Computed values

compound	space group	case	method	result	lab value
Cd2N	Pbcn	-	r2SCAN	computed band gap 0.0 eV	-
Fe3Si	Fm-3m	-1.5% uniaxial strain along [111]	PBEsol	volume 10 Å³/atom	unstrained Fe3Si (Fm-3m): volume 11.24 Å³/atom (diffraction)
Ba₄Se₃	R3̄m	-	HSE06	lowest optical phonon at the zone centre (negative if imaginary) 31.81 cm⁻¹	-
CuGe2SSe2	P3m1	-	PBEsol	volume 18 Å³/atom	-